| Crystal | Symmetry | System | Method | Volume per atom [Å^3/atom] | measured |
|---|---|---|---|---|---|
| Sc₄SbS₄ | I4/m | - | HISS+SOC | 21.1 | - |
| Ga₅AlP₄Sb₂ | Pmm2 | - | HSE06 | 23.0 | - |
| HfSn2GeO8 | Cmm2 | - | PBEsol | 11.6 | - |
| HgB₂C₈N₈ | P3̄m1 | ε_biax = -3% in the (0001) plane | HSE06+D3 | 16.1 | - |
| Cd₃MgSe₃Te | P3m1 | - | r2SCAN-L | 30.1 | - |
| ZnGa₂S₂Te₂ | C2 | - | PET-OMAD-S+D3(BJ) (machine-learned potential) | 24.0 | - |
| In4SeS3 | Cm | -1% biaxial strain in the (100) plane | LDA | 25.7 | - |
| rock-salt tin monoselenide | - | - | HSE12s | 27.0 | volume 27.27 Å³/atom (diffraction) |